Calculated properties

IrPdGe [No. 194]
functional: DFT-PBEsol
average volume per atom: 14.3 Å³ per atom

InGa2N3 [P3m1], -1% biaxial strain in the (0001) plane
functional: GFN1-xTB (tight binding)
average volume per atom: 14.1 Å³ per atom

GeSi6 [R3m], +2% biaxial strain in the (0001) plane
functional: DFT-PBEsol
average volume per atom: 21.1 Å³ per atom

stishovite (SiO2) [P42/mnm], -2.4% uniaxial strain along [110]
functional: BKS (force field)
average volume per atom: 7.5 Å³ per atom
lab value: unstrained SiO2 (P42/mnm): volume = 7.75 Å³/atom (diffraction)